First-principles data

Calculations on SmCo₂Al₃ [P6/mmm] (+1.5% (0001) biaxial strain) with DFT (r2SCAN) (remark: doubtful) yield a mean density of states in a window of roughly ±0.2 eV centred on E$_{F}$ of 1.018 states/eV per atom.

With PBE0, we obtain for cubic ordered Sn$_{0.5}$Si$_{0.5}$O$_{2}$ [F-43m, cubic] a calculated electronic band gap of 5.63 eV.

Calculations on wurtz-stannite Li$_{2}$CdSnS$_{4}$ (+1.5% biaxial strain in the (010) plane) with mBJ yield a hole effective mass (harmonic mean over directions) of 0.929 m₀.

With SevenNet-0 (machine-learned potential), we obtain for orthorhombic BaPbZr$_{2}$O$_{6}$ [Pmm2, orthorhombic] (remark: without LO-TO splitting) a top zone-centre optical mode of 750 cm⁻¹.

Calculations on rhombohedral MnFe$_{3}$ [R-3m, rhombohedral] with DFT (PBEsol) yield a mean density of states in a window of roughly ±0.2 eV centred on E$_{F}$ of 1.176 states/eV per atom, a ⟨v$_{F}$⟩ of 2.761 10⁵ m/s, a spin polarization ratio near the Fermi energy of 48.75 % and a maximum spin magnetic moment on a single atom of 1.993 μB.

Calculations on ScInBi2O6 [R3] with DFT (PBE) yield a hole effective mass (harmonic mean over directions) of 4.342 m₀.

Calculations on orthorhombic MnFePd$_{3}$Pt$_{3}$ [Amm2, orthorhombic] with PET-OMat-S (machine-learned potential) yield an isotropic shear modulus μ (Hill approximation) of 68.21 GPa and a Young's modulus (Voigt–Reuss–Hill average) of 180.8 GPa.

Calculations on monoclinic Na$_{2}$CO$_{3}$ with DFT (r2SCAN) yield a min. Na–1NN distance of 2.267 angstrom and a longest Na bond length in the first coordination shell of 3.196 angstrom.

Calculations on Hf2Nb3N5 [I4/mmm] with DFT-LDA yield a mean density of states in a window of roughly ±0.2 eV centred on E$_{F}$ of 0.398 states/eV per atom.

With PET-OMat-S (machine-learned potential), we obtain for cubic NiHfF$_{6}$ [Fm-3m, cubic] (remark: without LO-TO splitting) a top zone-centre optical mode of 671 cm⁻¹.

Calculations on orthorhombic PdNiGeSi [Pmn2$_{1}$, orthorhombic] (+1% biaxial strain in the (100) plane, other dimensions held) with PET-OMat-S (machine-learned potential) yield a strain energy E$_{s}$ of 2.597 meV atom⁻¹ and a mean biaxial stress (tension positive) of 2.826 GPa.

With HSE06@PBE, we obtain for hexagonal MoSeTe [P-6m2, hexagonal] (+2.4% biaxial strain in the (0001) plane) a calculated smallest direct gap of 0.894 eV.

With WC, we obtain for cubic Li$_{2}$BiNbO$_{6}$ [Fm-3m, cubic] an average electron effective mass of 0.26 m₀.

Calculations on Heusler VMn$_{2}$Al [Fm-3m, cubic] with SevenNet-l3i5 (machine-learned potential) yield a volume of 12.3 Å^3/atom.

Calculations on Janus SnSSe with GW (G0W0@PBE) yield a calculated electronic band gap of 1.29 eV. Experiment gives SnSSe (alloy, P-3m1) a band gap of 1.59 eV (nanostructure, diffuse reflectance).

With DFT (PBE), we obtain for an atomically thin sheet of ordered SnS$_{1.5}$Te$_{0.5}$ (remark: doubtful: the cells may differ in a second way, such as a distortion that only some of them made, so their differences needn't come from the stated change) a nearest-neighbor distance averaged over all atoms of 2.656 angstrom, a thickness between the outermost atoms of 3.361 angstrom, a unit-cell parameter a of 3.788 angstrom, a cell parameter along the b axis of 6.586 angstrom and a Sn-site bond length averaged over the 6 nearest neighbours of 2.693 angstrom.

With PBE+D3(BJ), we obtain for monoclinic TaMo$_{3}$S$_{6}$Se$_{2}$ [Pm, monoclinic] (remark: doubtful) a mean density of states in a window of roughly ±0.4 eV centred on E$_{F}$ of 0.251 states/eV per atom.

Calculations on tetragonal Sr$_{5}$Si$_{3}$ [I4/mcm, tetragonal] with MACE-MPA-0 (machine-learned potential) yield a volume of 32.1 Å^3/atom. Experimentally, it has a volume of 32.17 Å³/atom (298 K, diffraction).

With DFT (PBE), we obtain for tetragonal CuAl$_{2}$ [I4/mmm, tetragonal] (remark: doubtful) a ⟨v$_{F}$⟩ of 10.42 10⁵ m/s.

With DFT (PBEsol), we obtain for Cu2InAlS4 [P-3m1] a calculated electronic band gap of 1.04 eV.

With DFT (PBEsol), we obtain for orthorhombic Co$_{3}$Au$_{3}$Sn$_{2}$ [Amm2, orthorhombic] a calculated electronic band gap of 0.00 eV.

With DFT (r2SCAN), we obtain for monoclinic Li$_{3}$CrB$_{2}$O$_{6}$ [P2$_{1}$/c, monoclinic] a maximum spin magnetic moment on a single atom of 2.890 μB.

Calculations on InAlP2 [P-4m2] (+0.8% uniaxial strain along [001]) with DFT (PBEsol) yield a mean ε$_{trans}$ of -0.276 %.

With DFT (PBEsol), we obtain for orthorhombic GeSi$_{2}$O$_{6}$ [C222, orthorhombic] (at 9 GPa) an average electron effective mass of 0.55 m₀.

With DFT (PBE), we obtain for an atomically thin sheet of NiClI a net spin moment of 0.66 Bohr magnetons per atom.

Calculations on hexagonal Pd$_{6}$Ge$_{2}$Si [P-6, hexagonal] with DFT (r2SCAN) yield a heat of formation of -0.58 eV per atom.

Calculations on β-brass (CuZn) [Pm-3m] with DFT (PBE) yield an elastic constant C$_{44}$ of 80.66 GPa and a Poisson's ratio from the Hill-averaged bulk and shear moduli of 0.375. In the lab, CuZn (Pm-3m) shows a C44 of 82.2 GPa (beta-brass, single crystal, 298 K, ultrasonic pulsing) and a Poisson's ratio of 0.356 (298 K, adiabatic, Hill average of single-crystal elastic constants, ultrasonic).

Calculations on tetragonal KCr$_{2}$As$_{2}$ [I4/mmm, tetragonal] with DFT (PBE) yield a mass density of 4.212 g/cc, a nearest-neighbor distance averaged over all atoms of 2.675 angstrom, a unit-cell parameter a of 4.145 angstrom, a c of 13.45 angstrom and a Cr-site bond length averaged over the 8 nearest neighbours of 2.689 angstrom.

Calculations on Ni2GeSi [Pmc21] with DFT (PBEsol) yield a mean density of states in a window of roughly ±0.2 eV centred on E$_{F}$ of 0.303 states/eV per atom.

With PET-MAD-S 1.6 (machine-learned potential), we obtain for CsCl-type LiPb (-1.2% uniaxial strain along [110]) a strain energy E$_{s}$ of 0.296 meV atom⁻¹ and a uniaxial stress (tension positive) of -0.356 GPa.

Calculations on a sheet of PtPdSe2S2 (+1% uniaxial strain along a shortest lattice vector) with PBEsol+SOC yield a calculated smallest direct gap of 1.348 eV.

With DFT (PBEsol), we obtain for trigonal Pb$_{2}$GeS$_{3}$ [P-3m1, trigonal] (-2.4% biaxial strain in the (0001) plane) a calculated electronic band gap of 0.00 eV.